First-principles data

Within r2SCAN+D3(BJ)-ATM, the neutral point defect Oᵢ in trigonal CN₅Nb₄V₂ [P3m1, trigonal] (48 atoms per supercell, pure elements as reference) is found to have an E_form of 3.65 eV.

tetragonal Si₃Y [I4/mmm, tetragonal] was studied in HSE06 hybrid DFT, where its density of states N(E) averaged over approximately E_F ± 0.4 eV equals 0.298 states/eV per atom.

The point defect In_{Sc} (site 3 of 3) in monoclinic S₆Sc₅ [C2/m, monoclinic] (substitution level 1/15) was studied in GAM, where its density of states N(E) averaged over approximately E_F ± 0.4 eV equals 0.458 states/eV per atom.

Within r2SCAN+SOC, the neutral point defect Hᵢ in orthorhombic GePd₃Y₄ [Pmm2, orthorhombic] (32 atoms per supercell, pure elements as reference) (remark: doubtful: it includes the strain energy of another functional's geometry) is found to have an E_form of -0.55 eV.

Within HSE12s, the point defect Se_{As} in orthorhombic AlAsGaN [P222₁, orthorhombic] (substitution level 1/8) is found to have a density of states N(E) averaged over approximately E_F ± 0.4 eV of 0.058 states/eV per atom.

Within HSE06 hybrid DFT, the (100) surface plane of monoclinic BBaCuSe₃ [C2/m, monoclinic] (film thickness 10.3 Å) (remark: doubtful: the cells may differ in a second way, such as a distortion that only some of them made, so their differences needn't come from the stated change) is found to have an E_vac − E_VBM of 4.30 eV.

Within DFT (PBEsol), the neutral point defect Vac_{O} (site 1 of 6) in triclinic BaLaNbO₆Zn [P1, triclinic] (40 atoms/cell) (remark: doubtful) is found to have a theoretical widest DOS gap near the Fermi level E_F of 1.593 eV.

Pd2SiGeSe6 [Cm] was studied in r2SCANh (remark: doubtful: it includes the strain energy of another functional's geometry), where its ΔH_mix relative to PdGeSe₃ (C2/m) and PdSiSe₃ (C2/m) equals 0.562 meV per atom.

tetragonal NiPtW [I4mm, tetragonal] was studied in DFT-LDA (remark: doubtful: it includes the strain energy of another functional's geometry), where its heat of formation equals -0.16 eV per atom.

tetragonal ordered CoGa₀.₂Al₀.₈ [P4/mmm, tetragonal] was studied in DFT (PBEsol), where its heat of formation equals -0.56 eV per atom.

In the lab, Bi2CuO4 (P4/ncc) shows an ordered moment of 0.85 μB (for Cu, by neutron diffraction). Within WC, kusachiite (copper bismuth oxide) (remark: not the ground state) is found to have a density of states N(E) averaged over approximately E_F ± 0.4 eV of 0.337 states/eV per atom and a largest atomic spin magnetic moment of 0.000 Bohr magnetons.

Within r2SCAN meta-GGA, Hf5N4 [I4/m] is found to have a density of states N(E) averaged over approximately E_F ± 0.2 eV of 0.411 states/eV per atom.

Within PBEsol+DMFT, TiNiGeSi [Pmn21] is found to have a largest lasting magnetic moment of any d shell in the paramagnetic regime of 0.038 Bohr magnetons, a largest instantaneous d-shell moment m_inst of 1.639 Bohr magnetons and a quasi-particle mass in units of the bare band mass of 1.143.

The (110) surface plane of tetragonal ScSe₄Y₄ [I4/m, tetragonal] (film thickness 18.5 Å) was studied in r2SCAN meta-GGA, where its E_vac − E_F equals 3.09 eV.

Within SevenNet-0 (machine-learned potential), the neutral point defect Vac_{Ti} (next to 12 Al) in monoclinic Al₈CoTi₃ [P2/m, monoclinic] (24 atoms per supercell, pure elements as reference) is found to have an E_form of 2.15 eV.

Within vdW-DF2, orthorhombic Ge₈Sc₃Y [C222, orthorhombic] (remark: doubtful: it includes the strain energy of another functional's geometry) is found to have a ΔH_mix relative to YGe₂ (I41/amd) and ScGe₂ (I41/amd) of 11.63 meV per atom.